Simulation summary

Cs₄Rb₈Cu₁₂SbO₄(AsO₄)₇ (space group R3m)
functional: DFT-r2SCAN
modulus of rigidity: 14 GPa
elastic modulus (E): 34 GPa

BaTh(BO₃)₂ (space group R3̄)
functional: DFT-PBEsol
modulus of rigidity: 28 GPa
elastic modulus (E): 76 GPa

Na₄BeGaGe₄O₁₂(OH) (space group P1)
functional: DFT-r2SCAN
modulus of rigidity: 22 GPa
elastic modulus (E): 57 GPa

V₂Ga₅ (space group P4/mbm)
functional: r2SCAN+rVV10
modulus of rigidity: 87 GPa
elastic modulus (E): 208 GPa

TaPd2Pt (space group I4/mmm)
functional: DFT-r2SCAN
modulus of rigidity: 98 GPa
elastic modulus (E): 259 GPa

CaRh2O4 (space group Cmcm)
functional: DFT-PBEsol
modulus of rigidity: 73 GPa
elastic modulus (E): 194 GPa

Ta₄₉Ni₁₁Si₁₂ (space group P422)
functional: DFT-r2SCAN
modulus of rigidity: 120 GPa
elastic modulus (E): 306 GPa

Rb₂Sc₆S₉ (space group P3̄1m)
functional: DFT-r2SCAN
modulus of rigidity: 31 GPa
elastic modulus (E): 79 GPa

Gd₂Zr₂O₇ (space group Cc)
functional: DFT-r2SCAN
modulus of rigidity: 78 GPa
elastic modulus (E): 205 GPa
experiment: Gd2Zr2O7 (Fd-3m): shear modulus = 92 GPa (ultrasonic pulse-echo), Young's modulus = 236 GPa (ultrasonic pulse-echo)

BaLaO (space group P4/nmm)
functional: DFT-r2SCAN
modulus of rigidity: 13 GPa
elastic modulus (E): 33 GPa

PdAuBi3 (space group Pm)
functional: r2SCAN+rVV10
modulus of rigidity: 14 GPa
elastic modulus (E): 38 GPa

Sr4AcAsSe4 (space group I4/m)
functional: r2SCAN+rVV10
modulus of rigidity: 32 GPa
elastic modulus (E): 79 GPa